{"formula": "HgS (mercury sulfide)", "sg": "P6_3mc, no. 186", "case": "(10-10) biaxial strain, ε_∥ = -1.5%, ε_⊥ = 0", "xc": "SevenNet-l3i5+D3(BJ) (machine-learned potential)", "energy relative to the unstrained cell [meV/atom]": 4.450, "mean in-plane stress, positive in tension [GPa]": -1.886}
{"formula": "BaSrZrNbO6", "sg": "F-43m, no. 216", "xc": "DFT-PBEsol", "density of states within about 0.2 eV of the Fermi level [states/eV per atom]": 0.203}
{"formula": "ReMnAl2Pb2", "sg": "P-4m2, no. 115", "xc": "PET-OMat-S (machine-learned potential)", "volume [Å³/atom]": 19.9}
{"formula": "ZnAg3", "sg": "Pm-3m", "xc": "DFT-PBE", "remark": "without LO-TO splitting", "highest zone-center phonon frequency [cm-1]": 160}
{"formula": "InSc3N4", "sg": "Pmm2", "case": "+2% biaxial strain in the (001) plane", "xc": "DFT-PBE", "hole mass (harmonic mean over directions) [m_e]": 0.394, "energy relative to the unstrained cell [meV/atom]": 6.593, "mean in-plane stress, positive in tension [GPa]": 3.702}
{"formula": "ZrSn3S8", "sg": "Pm", "xc": "rev-vdW-DF2", "remark": "doubtful: the gap is so narrow that the bands may be crossed or inverted", "calculated band gap [eV]": 0.12}
{"formula": "InGaAlN3", "sg": "Cm", "case": "-2.4% uniaxial strain along [100]", "xc": "DFT-PBE", "longest distance from Al to its first shell of neighbours [Å]": 1.956, "mean transverse strain [%]": 0.670}
{"formula": "WMo3S5Se3", "sg": "Cm", "case": "+2.4% biaxial strain in the (100) plane, other dimensions held", "xc": "PBE+D3(BJ)", "mean electron effective mass [m_e]": 0.56}
{"formula": "BaCaTa2O6", "sg": "I-42m, no. 121", "xc": "DFT-r2SCAN", "density of states within about 0.2 eV of the Fermi level [states/eV per atom]": 0.246}
{"formula": "GeSe (germanium selenide)", "case": "two-dimensional crystal", "xc": "HSEsol", "electron affinity [eV]": 3.29}
{"formula": "InTaC2", "sg": "P6_3mc, no. 186", "xc": "DFT-PBEsol", "hole mass (harmonic mean over directions) [m_e]": 1.062}
{"formula": "Ge3Si", "sg": "C2/m, no. 12", "xc": "rev-vdW-DF2", "remark": "without LO-TO splitting", "highest zone-center phonon frequency [cm-1]": 439}
{"formula": "HfZrO4 (HZO)", "sg": "P-4m2, no. 115", "case": "(001) biaxial strain, ε_∥ = +3.6%, ε_⊥ = 0", "xc": "DFT-PBE", "energy relative to the unstrained cell [meV/atom]": 47.66, "mean in-plane stress, positive in tension [GPa]": 17.49}
{"formula": "HfZrGe2O8", "sg": "P422, no. 89", "case": "-2.4% isotropic strain within the (001) plane", "xc": "HSE06@PBE", "calculated smallest direct gap [eV]": 5.771}
{"formula": "In2B3P5", "sg": "Fmm2, no. 42", "case": "under 0.5 GPa", "xc": "DFT (LDA)", "volume [Å³/atom]": 17.9}
{"formula": "Zr3Ag", "sg": "Pm-3m", "xc": "DFT-r2SCAN", "lowest optical phonon at the zone centre (negative if imaginary) [cm⁻¹]": 102.0}
{"formula": "MoSbBr", "sg": "P-6m2", "case": "at 3 GPa", "xc": "PBE+D3(BJ)", "lattice constant a [Å]": 3.205, "lattice constant c [Å]": 13.83, "density [g/cm³]": 8.033, "mean distance to the nearest neighbour [Å]": 2.701, "shortest distance from Mo to its first shell of neighbours [Å]": 2.636, "longest distance from Mo to its first shell of neighbours [Å]": 2.766}
{"formula": "KLiNb2Se4", "sg": "P-3m1, no. 164", "case": "uniaxial [11-20] strain of +3%", "xc": "DFT-PBEsol", "volume [Å³/atom]": 20.2}
{"formula": "WMoS2Se2", "sg": "P3m1, no. 156", "xc": "GFN1-xTB (tight binding)", "volume [Å³/atom]": 18.1}
{"formula": "CaPbTi2O6", "sg": "Pmm2, no. 25", "case": "at the lattice parameters of SrPbTi2O6", "xc": "DFT-PBE", "remark": "doubtful", "hole mass (harmonic mean over directions) [m_e]": 1.435}
{"formula": "Mg2STe", "sg": "P3m1", "case": "+1% biaxial strain in the (11-20) plane", "xc": "MACE-MPA-0+D3(BJ) (machine-learned potential)", "energy relative to the unstrained cell [meV/atom]": 0.981, "mean in-plane stress, positive in tension [GPa]": 0.582}
{"formula": "TiCo2Mn", "sg": "Fm-3m, no. 225", "xc": "DFT (LDA)", "formation energy [eV/atom]": -0.22}
{"formula": "Cr2As", "sg": "P4/nmm, no. 129", "case": "+2% isotropic strain within the (001) plane", "xc": "DFT (LDA)", "net magnetic moment [μB/atom]": 0.00}
{"formula": "alpha-silicon nitride", "sg": "P31c, no. 159", "case": "uniaxially strained by +2.4% along [11-20], zero transverse strain", "xc": "DFT-PBE", "mean electron effective mass [m_e]": 0.53, "lab value": "Si3N4 (amorphous): electron mass = 0.5 m_e (film, approximate value)"}
{"formula": "black arsenic", "case": "under 2 GPa", "xc": "DFT (LDA)", "volume [Å³/atom]": 20.5, "lab value": "As (Cmce) at ambient pressure: volume = 22.13 Å³/atom (diffraction)"}
{"formula": "Ti", "sg": "P6/mmm", "xc": "PET-OMAD-S (machine-learned potential)", "remark": "without LO-TO splitting", "highest zone-center phonon frequency [cm-1]": 205}
{"formula": "RbAgO", "sg": "P4/nmm", "xc": "PBE+D3(BJ)", "remark": "doubtful", "hole mass (harmonic mean over directions) [m_e]": 2.879}
{"formula": "Ba3ScCoO6", "sg": "R-3c", "xc": "PBE+U", "calculated gap between filled and empty bands at the mesh's k-points, which can be wider than the band gap (0 if under 0.1 eV) [eV]": 2.65}
{"formula": "InGa2P2As", "sg": "P3m1, no. 156", "case": "under 6 GPa", "xc": "PET-MAD-S 1.6 (machine-learned potential)", "lowest optical phonon at the zone centre (negative if imaginary) [cm⁻¹]": 42.28}
{"formula": "NbMoN2", "sg": "Pmm2, no. 25", "case": "-3.6% isotropic strain within the (001) plane", "xc": "PET-OMat-S (machine-learned potential)", "volume [Å³/atom]": 10.1}
{"formula": "ZrTiO4 (zirconium titanate)", "sg": "Cmmm, no. 65", "case": "-1.6% isotropic strain within the (100) plane", "xc": "DFT-PBEsol", "volume [Å³/atom]": 11.2}
{"formula": "CsRbLi4Cl6", "sg": "C2/m", "case": "+1% biaxial strain in the (001) plane", "xc": "SevenNet-l3i5 (machine-learned potential)", "energy relative to the unstrained cell [meV/atom]": 0.673, "mean in-plane stress, positive in tension [GPa]": 0.431}